Computed values

crystal & symmetry & case & observed & theory & remark & result \\
\hline
ThAu2 & P6/mmm & at 1.5 GPa & ThAu2 (P6/mmm) at ambient pressure: a = 4.747, c = 3.421 Å (diffraction) & r²SCAN & - & unit-cell edge length a 4.765 Å; length of lattice vector c 3.422 Å; mass density 15.45 g/cm³; mean nearest-neighbour distance 2.914 Å; minimum distance from Au to its nearest neighbors 2.751 Å; longest Au bond length in the first coordination shell 2.751 Å \\
orthorhombic cesium tin arsenide (Cs2SnAs2) & Ibam & - & volume = 39.40 Å³/atom (diffraction) & PBEsol & - & mean atomic volume 39 A^3/atom \\
rhombohedral AgNO3 & R-3c & - & - & HSEsol & - & calculated direct band gap 3.453 eV \\
rhombohedral lead germanide (PbGe9) & R3m & - & - & SevenNet-0 (machine-learned potential) & - & arithmetic mean of the Voigt and Reuss shear moduli 9.31 GPa; E_VRH 25.92 GPa; elastic stiffness coefficient c11 49.54 GPa; elastic stiffness coefficient c12 32.23 GPa; elastic stiffness coefficient c13 35.09 GPa; elastic stiffness coefficient c33 58.75 GPa \\
trigonal B2AlAsSb2 & P3m1 & - & - & PBEsol & - & bulk modulus 90 GPa \\
hcp Cd & P63/mmc & - & - & PBE & without LO-TO splitting & highest-frequency Γ mode without LO–TO splitting 93 1/cm \\
monoclinic strontium lead niobium sulfide (Sr3Pb3Nb4S16) & C2/m & - & - & PET-OMAD-S (machine-learned potential) & - & E_form -1.0 eV/atom \\
monoclinic copper indium aluminum oxide (Cu3In2AlO6) & C2/m & - & - & PBE & - & calculated direct band gap 1.338 eV \\
LuYZrTa & Pmm2 & -1.5% biaxial strain in the (001) plane & - & PBEsol & - & mean atomic volume 23 A^3/atom \\
orthorhombic hafnium zirconium titanium oxide (HfZrTi2O8) & Pmm2 & +4.5% shear strain between [001] and [010] & - & PBEsol & - & me* 0.74 mₑ \\
hexagonal intermetallic TaCu & P-6m2 & - & - & LDA & - & near-Fermi-level density of states (DOS, window half-width ≈ 0.2 eV) 0.625 states/eV per atom; avg. Fermi velocity vF 5.097 10⁵ m/s \\
trigonal ruthenium molybdenum nitride (RuMoN2) & P3m1 & - & - & AM05 & doubtful: it includes the strain energy of another functional's geometry & E_form -0.1 eV/atom \\
orthorhombic intermetallic Ni3Fe & Pmmn & +3% biaxial strain in the (001) plane & - & EAM (force field) & - & E(ε) − E(0) 19.47 meV per atom; mean biaxial stress (tension positive) 8.774 GPa \\
BaCoAgIn2 & I4mm & - & - & PBE & - & calculated band gap 0.0 eV \\
Gd2Pd2Sn & P4/mbm & - & - & PBE+U & - & mean atomic volume 23 A^3/atom \\
tetragonal GeSc2Se2Te2 & I-4m2 & - & - & PET-OMat-S (machine-learned potential) & - & mean atomic volume 27 A^3/atom \\
ZrMoCS & P-6m2 & P-6m2 order with 100% unlike pairs & - & r²SCAN & - & near-Fermi-level density of states (DOS, window half-width ≈ 0.4 eV) 0.468 states/eV per atom \\
orthorhombic TiNb2CN2 & Imm2 & +1.5% uniaxial strain along [001] & - & PBE & - & near-Fermi-level density of states (DOS, window half-width ≈ 0.2 eV) 0.345 states/eV per atom \\
Mg3CdO4 & Pm-3m & +2% biaxial strain in the (110) plane & - & PBEsol & without LO-TO splitting & highest-frequency Γ mode without LO–TO splitting 557 1/cm \\
monoclinic tantalum niobium oxide (TaNbO5) & P21/m & -3% biaxial strain in the (001) plane & - & PBE0@PBE & - & calculated band gap 4.3 eV \\
cubic aluminum fluoride (AlF3) & Pm-3m & +3% uniaxial strain along [001] & - & PET-OMat-S (machine-learned potential) & - & E(ε) − E(0) 8.823 meV per atom; applied uniaxial stress (σ > 0 for tension) 7.573 GPa \\
Ni3PtSi4 & Pm & -2.4% uniaxial strain along [001] & - & PBEsol & - & mean atomic volume 12 A^3/atom \\
orthorhombic zirconium niobium nickel silicide (ZrNbNi2Si4) & Pmmm & - & - & PET-OMat-S (machine-learned potential) & - & lowest zone-center optical phonon frequency (negative if imaginary) -169.4 1/cm \\
rhombohedral silver cobalt oxide (AgCoO2) & R-3m & +1.5% uniaxial strain along [0001], other dimensions held & - & PBEsol & - & E(ε) − E(0) 2.638 meV per atom; applied uniaxial stress (σ > 0 for tension) 5.077 GPa \\
Sr3Zr2O7 & I4/mmm & - & - & PBEsol & doubtful: it includes the strain energy of another functional's geometry & E_form -3.3 eV/atom \\
monoclinic Th2P2SeS & P21/m & at 3 GPa & - & PBEsol & - & near-Fermi-level density of states (DOS, window half-width ≈ 0.4 eV) 0.300 states/eV per atom \\
CdMnSe2 & Pm & - & - & r²SCAN & - & mass density 5.000 g/cm³; mean nearest-neighbour distance 2.566 Å; unit-cell edge length a 7.324 Å; lattice constant b 4.259 Å; length of lattice vector c 7.344 Å; β angle of the conventional unit cell 109.4 degrees \\
rhombohedral Sc3BN4 & R-3m & - & - & CHGNet 0.3.0 (machine-learned potential) & - & mean atomic volume 10 A^3/atom \\
GeSiO4 & C2 & +4.5% biaxial strain in the (001) plane & - & HSE06@PBE & - & calculated direct band gap 6.017 eV \\
hcp Ti & - & - & shear modulus = 43.4 GPa (single crystal, Hill average of measured single-crystal constants), Young's modulus = 116 GPa (hcp), Poisson's ratio = 0.34 (>99% pure) & r²SCAN & - & near-Fermi-level density of states (DOS, window half-width ≈ 0.2 eV) 0.930 states/eV per atom; avg. Fermi velocity vF 3.121 10⁵ m/s; arithmetic mean of the Voigt and Reuss shear moduli 52.36 GPa; E_VRH 136.8 GPa; ΔE vs. FCC -70.63 meV per atom; Poisson's ratio (Voigt–Reuss–Hill average) 0.306 \\
tetragonal cadmium mercury sulfide (CdHgS2) & P-4m2 & +2% uniaxial strain along [110] & - & PBEsol & - & mean atomic volume 25 A^3/atom \\
tetragonal Ba3CaAs2O & P4/mmm & - & - & MACE-MPA-0 (machine-learned potential) & - & mean atomic volume 37 A^3/atom \\